Computed values

1. Zn₃₅MoO₃₆ (Cm, No. 8): r2SCAN maximum local magnetic moment 1.52 μB, saturation magnetization 0.04 T
2. Sr₃SnV₁₂O₃₂ (Cm, No. 8): r2SCAN+U (remark: the magnetic order is undecided) maximum local magnetic moment 0.77 μB, saturation magnetization 0.07 T, energy by which FM order is favored over the best competing order 0.0 meV per magnetic atom
3. MnAu3(BrO3)6 (P-1): r2SCAN (remark: the magnetic order is undecided) maximum local magnetic moment 3.32 μB, saturation magnetization 0.10 T, energy by which FM order is favored over the best competing order 0.0 meV per magnetic atom
4. LuTiO₃ perovskite: r2SCAN+U maximum local magnetic moment 0.68 μB, saturation magnetization 0.21 T, energy by which FM order is favored over the best competing order 4 meV per magnetic atom
5. NaSr3Zr4(AsO4)8 (P1): r2SCANh (remark: the magnetic order is undecided) maximum local magnetic moment 0.44 μB, saturation magnetization 0.02 T
6. CrAl₇ (Fm3̄m, No. 225): revTPSS maximum local magnetic moment 2.90 μB, saturation magnetization 0.31 T, magnitude of the spin polarization at the Fermi level 4 %, energy by which FM order is favored over the best competing order 149 meV per magnetic atom
7. GaCr₄Se₈ (F4̄3m, No. 216): r2SCAN maximum local magnetic moment 2.85 μB, saturation magnetization 0.45 T, magnitude of the spin polarization at the Fermi level 100 %, energy by which FM order is favored over the best competing order 15 meV per magnetic atom
8. LiNb₈O₁₄ (Pmc2₁, No. 26): r2SCAN (remark: the magnetic order is undecided) maximum local magnetic moment 0.07 μB, saturation magnetization 0.04 T, magnitude of the spin polarization at the Fermi level 79 %
9. UCoGe (Pnma, No. 62): r2SCAN (remark: the magnetic order is undecided) maximum local magnetic moment 2.02 μB, saturation magnetization 0.25 T, magnitude of the spin polarization at the Fermi level 44 %; vs observed: saturation moment per atom 0.01 μB (orthorhombic TiNiSi-type)
10. Tm₂AlC (P6₃/mmc, No. 194): r2SCAN (remark: 4f moments left out; the magnetic order is undecided) maximum local magnetic moment 0.05 μB, saturation magnetization 0.03 T, magnitude of the spin polarization at the Fermi level 65 %
11. Ta₂FeAl₃ (Pbcm, No. 57): r2SCAN maximum local magnetic moment 2.10 μB, saturation magnetization 0.00 T, magnitude of the spin polarization at the Fermi level 0.00 %, energy by which FM order is favored over the best competing order -51.7 meV per magnetic atom
12. Co₇RhPd₂₄ (Pm3̄m, No. 221): r2SCAN maximum local magnetic moment 2.36 μB, saturation magnetization 0.62 T, magnitude of the spin polarization at the Fermi level 52 %, energy by which FM order is favored over the best competing order 57 meV per magnetic atom
13. Ti₂NbBi (P4₂/mmc, No. 131): r2SCAN maximum local magnetic moment 0.62 μB, saturation magnetization 0.27 T, magnitude of the spin polarization at the Fermi level 37 %, energy by which FM order is favored over the best competing order 14 meV per magnetic atom
14. Ni₇Pd (Fm3̄m, No. 225): r2SCAN maximum local magnetic moment 0.88 μB, saturation magnetization 0.73 T, magnitude of the spin polarization at the Fermi level 77 %, energy by which FM order is favored over the best competing order 66 meV per magnetic atom
15. Sc₅C (C2/m, No. 12): r2SCAN maximum local magnetic moment 0.58 μB, saturation magnetization 0.00 T, magnitude of the spin polarization at the Fermi level 0.00 %, energy by which FM order is favored over the best competing order -68 meV per magnetic atom
16. Zr₃BiN (Pm3̄m, No. 221): r2SCAN maximum local magnetic moment 0.30 μB, saturation magnetization 0.30 T, magnitude of the spin polarization at the Fermi level 4 %, energy by which FM order is favored over the best competing order 31 meV per magnetic atom
17. Ca₇YCo₂O₁₂ (R3, No. 146): r2SCAN+U (remark: the magnetic order is undecided) maximum local magnetic moment 1.05 μB, saturation magnetization 0.04 T, energy by which FM order is favored over the best competing order -0.4 meV per magnetic atom
18. chromium germanium telluride (R3̄, No. 148): r2SCAN (remark: the magnetic order is undecided) maximum local magnetic moment 3.22 μB, saturation magnetization 0.23 T, energy by which FM order is favored over the best competing order 1 meV per magnetic atom; vs observed: ordered moment 3 μB (layered van der Waals crystal, ferromagnetic, single crystal, for Cr, 10 K, magnetization), net moment 0.6 μB/atom (roughly, at 2 K, by SQUID magnetometry, on a single crystal)
19. Cu₄MnTe₄ (I4̄2m, No. 121): r2SCAN maximum local magnetic moment 4.03 μB, saturation magnetization 0.20 T, magnitude of the spin polarization at the Fermi level 30 %, energy by which FM order is favored over the best competing order 32 meV per magnetic atom
20. BaMo₆O₁₀ (Pnma, No. 62): r2SCAN+U (remark: the magnetic order is undecided) maximum local magnetic moment 1.43 μB, saturation magnetization 0.11 T
21. Sc₁₇Mo₃ReO₃₆ (P1, No. 1): r2SCAN (remark: the magnetic order is undecided) maximum local magnetic moment 0.92 μB, saturation magnetization 0.04 T, energy by which FM order is favored over the best competing order -3 meV per magnetic atom
22. GdTeI (Pmmn, No. 59): r2SCAN maximum local magnetic moment 7.02 μB, saturation magnetization 0.00 T, energy by which FM order is favored over the best competing order -4 meV per magnetic atom
23. MnPd₄ (I4/m, No. 87): r2SCAN maximum local magnetic moment 4.22 μB, saturation magnetization 0.00 T, magnitude of the spin polarization at the Fermi level 0.00 %, energy by which FM order is favored over the best competing order -38 meV per magnetic atom
24. Sc4N (C2/c): r2SCAN maximum local magnetic moment 0.18 μB, saturation magnetization 0.00 T, magnitude of the spin polarization at the Fermi level 0.00 %, energy by which FM order is favored over the best competing order -5 meV per magnetic atom